Computed values

* FePt3 [No. 59]: r2SCAN meta-GGA saturation magnetisation μ_0M_s 0.90 T, P(EF) -24 % [observed: Fe0.25Pt0.75 (alloy, Fm-3m): saturation moment per atom 0.94 μB (4.2 K, magnetization)]
* Y5RhIn4 [No. 123]: r2SCAN meta-GGA saturation magnetisation μ_0M_s 0.008 T, P(EF) 0.0 %
* RhPd4Pt15 [No. 123]: r2SCAN meta-GGA saturation magnetisation μ_0M_s 0.24 T, P(EF) -13 %
* MnNi5Sb [No. 123]: r2SCAN meta-GGA saturation magnetisation μ_0M_s 0.70 T, P(EF) -25 %
* MnPd6As [P4/mmm]: r2SCAN meta-GGA saturation magnetisation μ_0M_s 0.50 T, P(EF) -18 %
* Rb2NpPuS4 [No. 10]: r²SCAN+rVV10 saturation magnetisation μ_0M_s 0.46 T
* ordered NbSe0.5S1.5 [No. 156]: r²SCAN+rVV10 saturation magnetisation μ_0M_s 0.16 T, P(EF) -67 %
* CrAmO6 [No. 5]: r²SCAN+rVV10 saturation magnetisation μ_0M_s 0.32 T
* Y7Ir2Bi2 [No. 44]: r2SCAN meta-GGA saturation magnetisation μ_0M_s 0.070 T, P(EF) 5 %
* Eu2Zn2As3 [No. 12]: r2SCAN meta-GGA saturation magnetisation μ_0M_s 1.02 T, P(EF) 53 %
* Hf4TiN4 [No. 87]: r2SCAN meta-GGA saturation magnetisation μ_0M_s 0.036 T, P(EF) -21 %
* FePd3Pt4 [No. 139]: r2SCAN meta-GGA saturation magnetisation μ_0M_s 0.61 T, P(EF) -33 %
* CrCo5 [No. 38]: r2SCAN meta-GGA saturation magnetisation μ_0M_s 1.02 T, P(EF) -43 %
* La6Ag5Sb [No. 71]: r2SCAN meta-GGA saturation magnetisation μ_0M_s 0.068 T, P(EF) 32 %
* Sr2CuRhO6 [No. 87]: r2SCAN meta-GGA saturation magnetisation μ_0M_s 0.39 T, P(EF) -100 %
* Cu2CoSn3S8 [R-3m]: r2SCAN meta-GGA saturation magnetisation μ_0M_s 0.043 T, P(EF) 100 %
* RbLaPuBr6 [No. 163]: r²SCAN+rVV10 saturation magnetisation μ_0M_s 0.19 T
* Ba4PdIn3 [No. 25]: r2SCAN meta-GGA saturation magnetisation μ_0M_s 0.027 T, P(EF) 12 %
* NbMnNiIr [Pmmm]: r2SCAN meta-GGA saturation magnetisation μ_0M_s 0.59 T, P(EF) -77 %
* Cr2CoRh9 [No. 123]: r2SCAN meta-GGA saturation magnetisation μ_0M_s 0.044 T, P(EF) 31 %
* FeAgGa [No. 129]: r2SCAN meta-GGA saturation magnetisation μ_0M_s 0.64 T, P(EF) 7 %
* La2Rh2O7 [No. 227]: r2SCAN meta-GGA saturation magnetisation μ_0M_s 0.16 T, P(EF) -99 %
* Th2PuO6 [No. 164]: r²SCAN+U saturation magnetisation μ_0M_s 0.37 T
* In2UBr2Cl4 [C2/m]: r²SCAN+U saturation magnetisation μ_0M_s 0.074 T
* V3Cr2Ru [No. 123]: r2SCAN meta-GGA saturation magnetisation μ_0M_s 0.088 T, P(EF) -52 %
* Mg3Fe3O8 [No. 166]: r²SCAN+U saturation magnetisation μ_0M_s 0.48 T, P(EF) -99 %
* FeNi3 [No. 123]: r2SCAN meta-GGA saturation magnetisation μ_0M_s 1.33 T, P(EF) -75 % [observed: FeNi3 (Cu3Au (L1_2) type, ordered, Pm-3m): saturation magnetisation 1.265 T (298 K)]
* KVSe2 [No. 166]: r2SCAN meta-GGA saturation magnetisation μ_0M_s 0.24 T
* Cs2Br3Cl6 [No. 15]: r²SCAN+rVV10 saturation magnetisation μ_0M_s 0.032 T
* Sc3Zr [No. 44]: r2SCAN meta-GGA saturation magnetisation μ_0M_s 0.12 T, P(EF) 6 %
* CuMnFeTe3 [No. 11]: r²SCAN+rVV10 saturation magnetisation μ_0M_s 0.052 T, P(EF) 35 %
* Ba3Sr3Zn2In [P-62m]: r2SCAN meta-GGA saturation magnetisation μ_0M_s 0.023 T, P(EF) -25 %